crystal, symmetry, functional, average volume per atom [A^3/atom], observed
Pt2Mo, "Immm, orthorhombic", GGA-PBE, 15, volume = 15.06 Å³/atom (diffraction)
FeRb2F5, "P4/mmm, tetragonal", r2SCAN+U, 19, FeRb2F5 (Pnma): volume = 16.48 Å³/atom (diffraction)
Mg10Ba3Cs4P10, "Immm, orthorhombic", LAK, 27, -
Pb2Cs2S3, "R32, rhombohedral", r²SCAN, 42, -